{"formula": "BaMg2Ag4", "sg": "I4/mmm", "case": "neutral vacancy on the barium sublattice (V_Ba), 28-atom simulation cell, with respect to the elemental phases", "xc": "DFT-r2SCAN", "formation enthalpy [eV]": 2.60}
{"formula": "Ti3TaAl2C2", "sg": "P3m1", "xc": "DFT-PBEsol", "near-Fermi-level density of states (DOS, window half-width ≈ 0.4 eV) [states/eV per atom]": 0.376}
{"formula": "ordered Mg0.5Zn0.5S0.75Se0.25", "sg": "P4/mmm", "xc": "DFT-r2SCAN", "bulk modulus K [GPa]": 84}
{"formula": "Ge9C", "sg": "Cm", "case": "(010) surface, 3.9 Å film", "xc": "DFT-HSE06", "remark": "doubtful: it includes the strain energy of another functional's geometry", "surface energy [J m-2]": 0.81}
{"formula": "RbNa2SbO4", "sg": "I-42m", "case": "(100) slab, 14.9 Å slab", "xc": "DFT-HSE06", "ionization potential [eV]": 7.32}
{"formula": "Y5AgIn4", "sg": "P4/mmm", "case": "substitutional germanium on the indium site (Ge_In) (14-fold site), 1/16 substitution", "xc": "DFT-PBEsol", "energy of substitution [eV]": -0.28}
{"formula": "ordered Hf0.5Zr0.5GeAs", "sg": "P4mm", "case": "neutral vacancy on the arsenic sublattice (V_As) (5-fold site), supercell of 24 atoms", "xc": "DFT (LDA)", "near-Fermi-level density of states (DOS, window half-width ≈ 0.4 eV) [states/eV per atom]": 0.401}
{"formula": "Ca2Pd3Ag", "sg": "P63/mmc", "case": "neutral vacancy on the silver sublattice (V_Ag), 36-atom simulation cell, with respect to the elemental phases", "xc": "PET-OMAD-S (machine-learned potential)", "formation enthalpy [eV]": 1.15}
{"formula": "YAuBi2", "sg": "P4/mmm", "case": "neutral Au-on-Y antisite, 32-atom cell", "xc": "DFT-r2SCAN", "average displacement of first-nearest-neighbor atoms away from the defect site [Å]": -0.044, "largest host-atom relaxation distance [Å]": 0.223}
{"formula": "InBr2", "sg": "Pnna", "case": "(001) surface, 10.3 Å film", "xc": "DFT-PBEsol", "computed bandgap energy [eV]": 2.26}
{"formula": "Y3ScAl4", "sg": "P4/mmm", "case": "Sn substituting for Al (8-fold site), 1 in 16", "xc": "DFT-r2SCAN", "near-Fermi-level density of states (DOS, window half-width ≈ 0.4 eV) [states/eV per atom]": 0.508}
{"formula": "Hf2ZrSn2S10", "sg": "Cm", "xc": "SevenNet-0+D3(BJ) (machine-learned potential)", "min. optical phonon freq. at Γ (imag. as negative) [1/cm]": 34.28}
{"formula": "Hf3MnIr2", "sg": "P4/mmm", "case": "(110) slab, 9.2 Å slab", "xc": "DFT-HSE06", "remark": "doubtful: it includes the strain energy of another functional's geometry", "surface energy [J m-2]": 1.40}
{"formula": "AgIn6Au5Sn3", "sg": "P1", "case": "Ga substituting for In (site 1 of 6), 1 in 12", "xc": "DFT (LDA)", "near-Fermi-level density of states (DOS, window half-width ≈ 0.4 eV) [states/eV per atom]": 0.339}
{"formula": "LiSc2NbN4", "sg": "Fmm2", "case": "neutral N vacancy (next to 2 Li, 2 Nb and 2 Sc), 32-atom cell, from the pure elements", "xc": "DFT-PBEsol", "formation enthalpy [eV]": 2.07}
{"formula": "Na2PtTe2", "sg": "Cmc21", "xc": "DFT-r2SCAN", "atomic volume [Å³ per atom]": 27.5}
{"formula": "BaPt2CuGa4", "sg": "R-3m", "case": "neutral Ba vacancy, 32-atom cell, from the pure elements", "xc": "DFT-r2SCAN", "formation enthalpy [eV]": 2.66}
{"formula": "RuCo2CuAl4", "sg": "P4/mmm", "case": "Au substituting for Co (site 1 of 2), 1 in 8", "xc": "MACE-MPA-0 (machine-learned potential)", "energy of substitution [eV]": 0.55}
{"formula": "Ca2Ag5Zn2", "sg": "P4/mmm", "case": "neutral Ca interstitial, 36-atom cell", "xc": "DFT-r2SCAN", "largest host-atom relaxation distance [Å]": 2.925}
{"formula": "TmAuSn", "sg": "F-43m", "lab value": "a = 6.599 Å (powder X-ray diffraction)", "xc": "DFT-PBEsol", "a-axis length [Å]": 6.666, "mass per unit volume [g/cm3]": 10.87, "⟨d_NN⟩ [Å]": 2.886, "shortest interatomic distance [Å]": 2.886}
{"formula": "Ta2V3Re6Si", "sg": "Amm2", "xc": "DFT-r2SCAN", "mass per unit volume [g/cm3]": 15.77, "⟨d_NN⟩ [Å]": 2.639, "a-axis length [Å]": 6.162, "unit-cell parameter b [Å]": 4.343, "unit-cell edge length c [Å]": 13.07, "mean V–neighbor distance (8 nearest neighbors) [Å]": 2.661}
{"formula": "Np2Ni2In", "sg": "P4/mbm", "xc": "PBEsol+SOC", "remark": "not the ground state", "net magnetic moment μ [Bohr magnetons per atom]": 1.22}
{"formula": "NaCuAgPS4", "sg": "I-4", "xc": "DFT-PBEsol", "transverse sound velocity v_t of the polycrystalline aggregate [km/s]": 2.062, "Debye characteristic temperature from elastic data [K]": 255.6, "hole conductivity effective mass (directional harmonic mean) [m₀]": 0.786}
{"formula": "VIr2Al8", "sg": "Immm", "case": "(001) slab, 16.6 Å slab", "xc": "DFT-PBEsol", "E_vac − E_F [eV]": 4.72}